{"compound": "Ag4InGaB2S8", "space_group": "C2", "method": "HSE03", "calculated band gap [eV]": 2.26}
{"compound": "Ar", "space_group": "P63/mmc", "system": "at 8 GPa", "method": "r2SCAN+D3(BJ)", "calculated band gap [eV]": 10.57, "expt.": "Ar (solid, Fm-3m) at ambient pressure: band gap = 14.16 eV (4.2 K, exciton absorption series limit)"}
{"compound": "Nb2GaC MAX phase", "space_group": "P63/mmc", "method": "hybrid DFT (HSE06)", "calculated band gap [eV]": 0.00}
{"compound": "ordered In0.375Ga0.625Se0.625S0.375", "space_group": "P3m1", "system": "-0.75% biaxial strain in the (0001) plane", "method": "HSE06+D3(BJ)", "calculated band gap [eV]": 1.84}
{"compound": "potassium tin arsenide K2SnAs2", "space_group": "Ibam", "system": "-0.8% uniaxial strain along [010]", "method": "hybrid DFT (HSE06)", "calculated band gap [eV]": 1.64}
{"compound": "In2Al4P3Sb3", "space_group": "P-4m2", "system": "on the lattice of Ga2Al4P3Sb3", "method": "DFT (PBEsol)", "calculated band gap [eV]": 0.42}
{"compound": "rubidium magnesium sodium telluride RbMgNaTe2", "space_group": "I-4m2", "method": "WC", "calculated band gap [eV]": 1.74}
{"compound": "Ti-Sn compound Ti3Sn", "space_group": "Pm-3m", "system": "+3.38% shear strain between [110] and [001]", "method": "hybrid DFT (HSE06)", "calculated band gap [eV]": 0.00}
{"compound": "Ni8AuPdSn2", "space_group": "P3m1", "method": "DFT (LDA)", "calculated band gap [eV]": 0.00}
{"compound": "hcp nickel", "system": "-1.5% uniaxial strain along [0001]", "method": "DFT (PBEsol)", "calculated band gap [eV]": 0.00, "expt.": "unstrained Ni (Fm-3m): band gap = 0 eV (a metal, no gap)"}
{"compound": "Mn-Ga-Al compound MnGa2Al6", "space_group": "P-62m", "system": "+2% uniaxial strain along [0001], other dimensions held", "method": "mBEEF", "calculated band gap [eV]": 0.00}
{"compound": "Hf-Ti-Nb-Pb compound HfTiNbPb", "space_group": "P4mm", "method": "HSE12", "calculated band gap [eV]": 0.00}
{"compound": "Al2GeSe", "space_group": "I-42d", "system": "-2.4% biaxial strain in the (001) plane, other dimensions held", "method": "r2SCAN+D3(BJ)", "calculated band gap [eV]": 1.36}
{"compound": "CsVCl3 (cesium vanadium trichloride)", "space_group": "P6_3/mmc", "system": "+1.5% biaxial strain in the (0001) plane, other dimensions held", "method": "vdW-DF2", "remark": "doubtful: the run may have ended in a false, metastable or unconverged electronic or spin state", "calculated band gap [eV]": 0.00}
{"compound": "Ta7Co", "space_group": "Pm-3", "system": "-0.75% biaxial strain in the (001) plane", "method": "DFT (r2SCAN)", "calculated band gap [eV]": 0.00}
{"compound": "AlB2-type chromium diboride", "space_group": "P6/mmm", "system": "+2% biaxial strain in the (0001) plane, other dimensions held", "method": "DFT (LDA)", "calculated band gap [eV]": 0.00, "expt.": "unstrained CrB2 (P6/mmm): band gap = 0 eV (a metal, no gap)"}